Calculated properties

Calculations on SnTi3 [Cmcm] with MACE-MPA-0 (machine-learned potential) yield a volume per atom of 18 Å³/atom.
With PET-OMAD-S (machine-learned potential), we obtain for ordered MoSi0.5Ge1.5 [Cm] a volume per atom of 14 Å³/atom.
Calculations on Ag3Ti [P63/mmc] with SevenNet-l3i5 (machine-learned potential) yield a volume per atom of 18 Å³/atom.
Calculations on Mg3Zn3GeO8 [C2/m] with SevenNet-l3i5 (machine-learned potential) yield a volume per atom of 11 Å³/atom.
Calculations on ZnMg3O [Pm-3m] with r2SCAN yield a volume per atom of 15 Å³/atom.
Calculations on In2Al2N3As [Cmm2] (at 4.5 GPa) with HSE06 yield a volume per atom of 15 Å³/atom.
Calculations on CdAg2GeSe2Te2 [C2] with LDA yield a volume per atom of 27 Å³/atom.
With PBEsol, we obtain for Mo4W5 [I4/mmm] (-1% biaxial strain in the (100) plane) a volume per atom of 15 Å³/atom.
Calculations on Ga3Sc2La [P4/mmm] (-0.8% biaxial strain in the (001) plane) with HSE06 yield a volume per atom of 21 Å³/atom.
With PBEsol, we obtain for ZnLiP [F-43m] a volume per atom of 15 Å³/atom. Experimentally, ZnLiP (F-43m) has a volume of 16.08 Å³/atom (diffraction).
Calculations on CdGa2PbAs4 [I-42m] with LDA yield a volume per atom of 25 Å³/atom.
Calculations on ordered MoSi0.5Ge0.5 [Amm2] with PET-OMAD-S (machine-learned potential) yield a volume per atom of 15 Å³/atom.
Calculations on Sn7S5SeTe [R3m] with r2SCAN yield a volume per atom of 26 Å³/atom.
With HSE06, we obtain for CaPbF4 [I41/amd] a volume per atom of 16 Å³/atom.
Calculations on SrB2PtO6 [R-3] (at 6 GPa) with r2SCAN yield a volume per atom of 11 Å³/atom.
With r2SCAN, we obtain for NbAlBa2O6 [Fm-3m] a volume per atom of 13 Å³/atom.
With MACE-MPA-0+D3(BJ) (machine-learned potential), we obtain for BiCa2K2As [P4mm] a volume per atom of 35 Å³/atom.
Calculations on ordered Cs0.2Rb0.2Li0.6Br [Cm] with HSE06 yield a volume per atom of 31 Å³/atom.
With MACE-MPA-0 (machine-learned potential), we obtain for Ni2RuSi3 [P4/mmm] a volume per atom of 12 Å³/atom.
With PET-OMat-S (machine-learned potential), we obtain for BiSc2AgSe2 [I-4m2] a volume per atom of 31 Å³/atom.
Calculations on C15 NbCo2 [Fd-3m] (+2% uniaxial strain along [111]) with PBEsol yield a volume per atom of 12 Å³/atom. In experiments on unstrained NbCo2 (Fd-3m), the volume is 12.95 Å³/atom (diffraction).
Calculations on Sc2SrO4 [Ama2] (+1% biaxial strain in the (010) plane) with MACE-MPA-0 (machine-learned potential) yield a volume per atom of 18 Å³/atom.
With vdW-DF-cx, we obtain for TaNbCo6 [Fm-3m] (+3% biaxial strain in the (110) plane) a volume per atom of 12 Å³/atom.
With r2SCAN, we obtain for PdInAu [F-43m] a volume per atom of 21 Å³/atom.
Calculations on NiTeO [P4/nmm] with r2SCAN yield a volume per atom of 18 Å³/atom.
With r2SCAN, we obtain for HfMgSe3 [R-3] a volume per atom of 24 Å³/atom.
Calculations on InCuMgS3 [Cm] with PBEsol yield a volume per atom of 21 Å³/atom.
With r2SCAN, we obtain for W3Mo3Al2 [Pmm2] a volume per atom of 15 Å³/atom.
Calculations on CsBrF2 [Pnnm] (+1.5% biaxial strain in the (010) plane) with PBEsol yield a volume per atom of 28 Å³/atom.
With PET-OMAD-S (machine-learned potential), we obtain for WMo2 [Fmmm] a volume per atom of 15 Å³/atom.
With WC, we obtain for InMgBr2Cl [P4/mmm] a volume per atom of 27 Å³/atom.
Calculations on Li2O [Fm-3m] (+3% uniaxial strain along [001]) with HSE06 yield a volume per atom of 8 Å³/atom. In experiments on unstrained Li2O (Fm-3m), the volume is 8.22 Å³/atom (diffraction).